{"formula": "cadmium iodide (CdI2)", "sg": "R-3m, no. 166", "experimental value": "CdI2 (P63mc): smallest direct gap 3.8 eV (at an unstated temperature, by optical reflectivity, on a single crystal)", "xc": "LDA (VWN)", "theoretical smallest valence-to-conduction band gap at the same k-point [eV]": 1.925}
{"formula": "germanium carbide (GeC)", "sg": "R-3m, no. 166", "case": "-1.2% biaxial strain in the (0001) plane", "xc": "PBEsol", "volume [Å³/atom]": 12}
{"formula": "ScCuS2", "sg": "P3m1, no. 156", "case": "+0.8% uniaxial strain along [0001]", "xc": "GLLB-SC", "CBM effective mass [m_e]": 0.79}
{"formula": "InAlP2", "sg": "P-4m2", "case": "-3.6% uniaxial strain along [100]", "xc": "PBE", "ΔE vs. the undeformed cell [meV atom⁻¹]": 10.32, "longitudinal stress in uniaxial tension (+) or compression (−) [GPa]": -3.955}
{"formula": "SrAl4", "sg": "I4/mmm, no. 139", "xc": "r2SCAN+D3(BJ)", "electronic DOS in a window of about ±0.2 eV centered on the Fermi energy [states/eV per atom]": 0.221}
{"formula": "TiHfCO", "sg": "P4/mmm", "xc": "PBEsol", "crystal density [g cm⁻³]": 9.823, "mean nearest-neighbour distance [angstrom]": 2.191, "unit cell dimension a [angstrom]": 3.099, "c [angstrom]": 4.477, "avg. NN distance at the O site (6 neighbors) [angstrom]": 2.207}
{"formula": "scandium tantalate (ScTaO4)", "sg": "I-4m2, no. 119", "xc": "PBE", "mh* (harmonic average over directions) [m_e]": 1.805}
{"formula": "fluorite-type strontium chloride", "experimental value": "volume 28.30 Å³/atom (diffraction)", "xc": "LDA", "volume [Å³/atom]": 26}